First-principles data

orthorhombic Ni(OH)F [Pmn2$_1$, No. 31] was studied in r²SCAN+U, where its E$_{form}$ equals -1.64 eV atom⁻¹.
CsHSO4 [P21] was studied in r2SCAN meta-GGA, where its net magnetic moment μ equals 0.00 μ_B/atom.
Cs7Tl5In2 [Cm] was studied in DFT (PBE), where its mean atomic volume equals 57.0 Å^3/atom.
Within r2SCAN meta-GGA, tetragonal Pb$_2$NiF$_6$ [I4/mmm, No. 139] is found to have a mass per unit volume of 8.02 g cm⁻³, a ΔE vs. competing phases of 8 meV/atom and an atomization energy per atom of 4.19 eV atom⁻¹.
hexagonal Al(IO$_3$)$_3$ [P6$_3$, No. 173] was studied in DD-r²SCANH with spin-orbit coupling, where its difference between the lowest direct and fundamental band gaps (E$_{dir}$ − E$_g$) in DD-r2SCANH equals 0.11 eV.
Within r2SCAN meta-GGA, hexagonal EuGaSn [P6$_3$/mmc, No. 194] is found to have a theoretical E$_{gap}$ of 0.00 eV.
Within r²SCAN+U, rhombohedral In$_3$PO$_4$ [R3, No. 146] is found to have a mean atomic volume of 17.8 Å^3/atom.
orthorhombic BaAu$_2$O$_4$ [Cmmm, No. 65] was studied in HSE06 hybrid DFT, where its mean atomic volume equals 17.8 Å^3/atom. In experiments on BaAu2O4 (I41/a), the volume is 15.14 Å³/atom (diffraction).
rhombohedral Mg$_2$FeRuO$_6$ [R3, No. 146] was studied in r²SCAN+U, where its largest atom-resolved magnetic moment equals 3.88 μ_B and its μ$_{0M}$ equals 0.23 T.
Within r2SCAN meta-GGA, trigonal Rb$_2$Au$_7$ [P$\bar{3}$m1, No. 164] is found to have a mean atomic volume of 22.6 Å^3/atom.
triclinic Li$_2$MnSiO$_4$ [P1, No. 1] was studied in r²SCAN+U, where its largest atom-resolved magnetic moment equals 4.05 μ_B and its magnetic energy difference ΔE = E$_{other}$ − E$_{FM}$ (lowest-energy other order) equals -34 meV per magnetic atom.
cubic TlPdCrF$_6$ [F$\bar{4}$3m, No. 216] was studied in r²SCAN+U fit to orders, mean field, where its mean-field Curie temperature from energy mapping equals 224 K.
orthorhombic GaSeBr [Pmn2$_1$, No. 31] was studied in r²SCAN+rVV10, where its E$_{form}$ equals -0.83 eV atom⁻¹.
orthorhombic MnCuAsS [Cmcm, No. 63] was studied in r2SCAN meta-GGA, where its E$_{form}$ equals -0.36 eV atom⁻¹.
Within rev-vdW-DF2, rhombohedral PdGeI$_6$ [R3, No. 146] is found to have a net magnetic moment μ of 0.00 μ_B/atom.
hexagonal La$_3$NbSb$_5$ [P6$_3$/mcm, No. 193] was studied in r2SCAN meta-GGA, where its net magnetic moment μ equals 0.00 μ_B/atom.